Calculated properties

Q: What does CHGNet 0.3.0+D3(BJ) (machine-learned potential) give for BiTaTe4 [Pmn21] (+0.8% biaxial strain in the (001) plane)?
A: The energy relative to the unstrained structure is 0.284 meV atom⁻¹ and the mean biaxial stress (tension positive) is 0.166 GPa.

Q: What does PW91 give for Co2FeAl [Fm-3m] (on the lattice of Co2FeSi) (remark: doubtful)?
A: The D(E) averaged from about 0.2 eV below to about 0.2 eV above E$_F$ is 0.263 states/eV per atom and the DOS spin polarization near E$_F$ is 60.39 %.

Q: What does PBE+D3(BJ) give for GaB5N3P3 [Amm2]?
A: The D(E) averaged from about 0.4 eV below to about 0.4 eV above E$_F$ is 0.021 states/eV per atom.

Task: estimate the PBE result for In$_4$Sb$_3$As [P3m1, trigonal].
Answer: density ρ 5.371 g/cm³, ⟨d$_{NN}$⟩ 2.798 Å, a-axis length 4.605 Å, cell length c 15.14 Å and In-site bond length averaged over the 4 nearest neighbours 2.828 Å

Experimentally, AlN (P63mc) has a shear modulus of 130 GPa (polycrystal, ultrasonic) and a Young's modulus of 340 GPa (ceramic, 98% AlN).
Q: What does MACE-MPA-0 (machine-learned potential) give for aluminum nitride (AlN) [Pa$\bar{3}$, cubic]?
A: The G$_{VRH}$ is 114.8 GPa, the E$_{Hill}$ is 281.9 GPa, the c$_{11}$ is 358.5 GPa, the c$_{12}$ is 79.80 GPa and the c$_{44}$ is 100.8 GPa.

Q: What does PBE give for marcasite iron disulfide (uniaxial ε_[001] = +1.6%, ε$_⊥$ = 0)?
A: The effective mass of electrons is 1.49 m0.

Task: estimate the PBE+D3(BJ) result for HfSTe [P-6m2].
Answer: V/N 25 Å^3/atom

Q: What does PBE give for Nb$_2$S$_2$SeTe [P3m1, trigonal] (remark: doubtful: it includes the strain energy of another functional's geometry)?
A: The formation energy from the elements is -0.8 eV per atom.

Experiment gives unstrained BaMnSb2 (I4/mmm) a volume of 31.22 Å³/atom (diffraction).
Q: What does PBEsol give for BaMnSb$_2$ [I4/mmm, tetragonal] (+0.5% uniaxial deformation along [110])?
A: The V/N is 29 Å^3/atom.

In the lab, Ni4B3 (orthorhombic, Pnma) shows a formation enthalpy of -179.1 kJ/mol (298 K).
Q: What does PBE give for m-Ni$_4$B$_3$ (remark: doubtful: it includes the strain energy of another functional's geometry)?
A: The formation energy from the elements is -0.3 eV per atom.

Task: estimate the rev-vdW-DF2 result for BiGaSe$_2$Te [P3m1, trigonal] (under 0.5 GPa pressure).
Answer: D(E) averaged from about 0.4 eV below to about 0.4 eV above E$_F$ 0.249 states/eV per atom

Task: estimate the PBEsol result for InCuSc$_2$O$_4$ [P$\bar{6}$m2, hexagonal] (remark: without LO-TO splitting).
Answer: top zone-centre optical mode 711 1/cm